Computed values

Q: What does GGA-PBE give for BaLaNaTe$_{3}$ in Cmcm?
A: The theoretical band gap is 1.30 eV.

Q: What does r2SCAN meta-GGA give for U3As2N2 in R-3m?
A: The theoretical band gap is 0.00 eV.

Task: estimate the GGA-PBE result for AlCuTi in Cmcm (spin-restricted).
Answer: theoretical band gap 0.00 eV

Task: estimate the HSE06 hybrid DFT result for MgNa$_{5}$SbSn in P$\bar{6}$m2.
Answer: theoretical band gap 0.58 eV

Task: estimate the HSE06 hybrid DFT result for PbPtF6 in R-3.
Answer: theoretical band gap 4.06 eV

Q: What does r²SCAN+U give for KFe2F6 in P-31c?
A: The theoretical band gap is 1.04 eV.

Task: estimate the r²SCAN+rVV10 result for CoEu$_{2}$O$_{4}$ in I4/mmm.
Answer: theoretical band gap 0.00 eV

When Ag2V4O11 (C2/m) is measured, the band gap is 2.1 eV (nanostructure, UV-vis absorption).
Q: What does GGA-PBE give for epsilon-silver vanadium oxide?
A: The theoretical band gap is 0.72 eV.

Task: estimate the r²SCANh result for As$_{3}$Cl$_{2}$CsO$_{4}$ in P1.
Answer: theoretical band gap 4.94 eV

Q: What does r2SCAN meta-GGA give for Ni$_{4}$PbSc in F$\bar{4}$3m?
A: The theoretical band gap is 0.00 eV.

In the lab, BaCu2S2 (α, Pnma) shows a band gap of 2.3 eV.
Task: estimate the DD-r²SCANH with spin-orbit coupling result for beta-BaCu$_{2}$S$_{2}$.
Answer: theoretical band gap 1.47 eV

Task: estimate the HSE06 hybrid DFT result for BNaO$_{6}$Si$_{2}$ in C2.
Answer: theoretical band gap 7.37 eV

Task: estimate the HSE06 hybrid DFT result for IrTeCl in P63/mmc.
Answer: theoretical band gap 2.01 eV

Q: What does HSE06 hybrid DFT give for Au$_{4}$ClI$_{3}$ in Cmm2?
A: The theoretical band gap is 1.92 eV.

Task: estimate the r2SCAN meta-GGA result for BCoNi$_{2}$O$_{5}$ in P2/m.
Answer: theoretical band gap 0.39 eV

In the lab, MgO (rock-salt, Fm-3m) shows a band gap of 7.8 eV (approximate).
Q: What does HSE06 hybrid DFT give for h-magnesium monoxide in P6$_{3}$/mmc?
A: The theoretical band gap is 5.08 eV.

Q: What does r2SCAN meta-GGA give for BaIrP in P2$_{1}$3?
A: The theoretical band gap is 0.00 eV.

Q: What does HSE06 hybrid DFT give for H$_{2}$NiS$_{2}$ in R$\bar{3}$?
A: The theoretical band gap is 2.24 eV.

Task: estimate the r²SCAN+rVV10 result for ClF$_{2}$In in P4$_{2}$/mnm.
Answer: theoretical band gap 3.39 eV

Task: estimate the HSE06 hybrid DFT result for Cu$_{2}$KNaTe$_{2}$ in P$\bar{3}$m1.
Answer: theoretical band gap 1.73 eV

Task: estimate the PBE0 result for Cl$_{3}$NiTl in Pm$\bar{3}$m.
Answer: theoretical band gap 3.87 eV

In the lab, BaAl2O4 (P63) shows a band gap of 5.8 eV (approximate).
Q: What does HSE06 hybrid DFT give for BaAl2O4 in P6322?
A: The theoretical band gap is 5.60 eV.

Q: What does r2SCAN meta-GGA give for Ba2TaO3(BO3) in Cc?
A: The theoretical band gap is 3.38 eV.

Q: What does r²SCAN+rVV10 give for RbAg2NbS4 in P1?
A: The theoretical band gap is 1.97 eV.